Simulation summary

AgSbSeTe (space group No. 156) by PBE => lattice constant a 4.235 Å, lattice constant c 6.922 Å, density 6.735 g/cm³, mean distance to the nearest neighbour 2.953 Å, shortest distance between two atoms 2.924 Å
Hf2GeSi3 (space group No. 5), (100)-oriented surface, slab thickness = 8.8 Å by r2SCAN (remark: doubtful: it includes the strain energy of another functional's geometry) => surface energy 1.7 J/m2
2H-tin disulfide, sheet, N = 3 layers by LDA => ionization energy 6.6 eV; vs observed: SnS2 (P-3m1): ionisation energy 6.44 eV (single crystal, 300 K, slight surface contamination, possible band bending, XPS)
InAl2Sb3 (space group No. 1), aluminum-site germanium (Ge_Al) (site 4 of 4), on 1 of 8 sublattice sites by PW91 => calculated gap between filled and empty levels 0.000 eV
Hf2ZrSnSe8, sheet by SevenNet-0 (machine-learned potential) => formation energy -1.1 eV/atom
In3P2Sb (space group No. 156), neutral indium vacancy (V_In) (next to 3 P and 1 Sb), +2% biaxial strain in the (0001) plane (cubic {111}), 24-atom supercell, referenced to the pure elements by PBE+D4 (remark: doubtful: it includes the strain energy of another functional's geometry) => formation energy 2.1 eV
Sb2Y3Al3N8 (space group Pm) by PBEsol => calculated band gap 0.5 eV
LaGeSi (space group No. 119) by SevenNet-l3i5 (machine-learned potential) => formation energy -0.7 eV/atom
Bi2SSeTe, sheet by PBE => mean electron effective mass 0.10 m_e
zinc-blende InP (space group F-43m), (110) surface, 6.3 Å film by PBE+D3(BJ) => electron affinity 4.5 eV; vs observed: electron affinity 4.4 eV ((110) face, derived from the photoelectric threshold)
GeSSe (space group No. 11), sheet, N = 3 layers by r2SCAN+D3(BJ) => electron affinity 5.8 eV
NbMoS4 (space group No. 8), sulfur-site phosphorus (P_S) (site 3 of 4), on 1 of 24 sublattice sites by r2SCAN+rVV10 (remark: doubtful: it includes the strain energy of another functional's geometry) => substitution energy 2.0 eV